Au2Si (space group P6_3/mmc, hexagonal) was studied in LDA, where its computed electronic band gap equals 0.0 eV. As measured, unstrained FeLaO3 (Pnma) has a volume of 12.11 Å³/atom (diffraction). Within PET-OMat-S (machine-learned potential), FeLaO3 (space group Pnma, orthorhombic) (+2.25% biaxial strain parallel to (010)) is found to have a volume of 13 Å3/atom. FeTiSr2O6 (space group Fm-3m, cubic) (+3% axial strain in the [110] direction) was studied in vdW-DF2, where its volume equals 13 Å3/atom. Within rev-vdW-DF2, ordered Sn0.25Ge0.75Se0.5Te0.5 (space group Pm, monoclinic) (remark: doubtful: the gap is so narrow that the bands may be inverted) is found to have an orientationally averaged effective hole mass (harmonic average) of 0.241 m_0. In experiments on ZnTe (P63mc), the volume is 27.59 Å³/atom (diffraction). Within PET-MAD-S 1.6 (machine-learned potential), wurtzite ZnTe (space group P63mc) is found to have a volume of 29 Å3/atom. Measurements on SbTaO4 (Pnna) find a volume of 13.37 Å³/atom (diffraction). SbTaO4 (space group Cmmm, orthorhombic) was studied in MACE-MPA-0+D3(BJ) (machine-learned potential), where its volume equals 14 Å3/atom. ordered Mg0.5Zn0.5O (space group P3m1, trigonal) (external pressure of 10 GPa) was studied in PBEsol, where its volume equals 11 Å3/atom. ordered ZnSe0.5Te0.5 (space group R3m, rhombohedral) was studied in PBEsol, where its unit cell dimension a equals 4.139 Å, its length of lattice vector c equals 20.26 Å, its volumetric mass density equals 5.591 g/cm3 and its average nearest-neighbour interatomic distance equals 2.487 Å. In experiments on CuYO2 (R-3m), a = 3.533, c = 17.136 Å (delafossite). Within PBE, 3R-CuYO2 is found to have a volumetric mass density of 4.896 g/cm3, an average nearest-neighbour interatomic distance of 1.949 Å, a unit cell dimension a of 3.552 Å, a length of lattice vector c of 17.17 Å and a ⟨d⟩ from the Y site to its 6 NNs of 2.294 Å. Within PET-MAD-S 1.6 (machine-learned potential), ordered Hf0.2Zr0.4Ti0.4N (space group R-3m, rhombohedral) is found to have a GH of 142.8 GPa, an isotropic Young's modulus in the Voigt–Reuss–Hill (VRH) scheme of 353.0 GPa, a C11 of 395.4 GPa, a C12 of 114.5 GPa, a C13 of 152.6 GPa and a C33 of 378.6 GPa. A 2D sheet of W2HfS3Se3 (under an in-plane biaxial strain of +0.5%) was studied in r2SCAN (remark: doubtful), where its valence band maximum below the vacuum level equals 5.9 eV. Within PBEsol, In2Sc5N7 (space group C2/m, monoclinic) (-0.8% biaxial strain parallel to (010)) is found to have a unit cell dimension a of 13.83 Å, a b of 3.221 Å, a length of lattice vector c of 7.726 Å, a volumetric mass density of 5.745 g/cm3, an average nearest-neighbour interatomic distance of 2.216 Å and a distance from scandium to the closest atom in its first coordination shell of 2.200 Å.